DFT results

According to PBEsol, the (100) surface of CaPdAuAg [I-4m2] (8.3 Å film) has a DOS near EF (about ±0.2 eV) of 0.399 states/eV per atom.
Experiment gives LiLa2RuO6 (P21/c) an ordered moment of 2.2 μB (for Ru, give or take 0.2, by neutron diffraction). At the r2SCAN level, double perovskite LiLa2RuO6 (remark: not the ground state; doubtful: differences from other cells or methods may come from unequal k-meshes, smearings or other settings) shows a largest single-site spin moment (m_max) of 1.744 μB.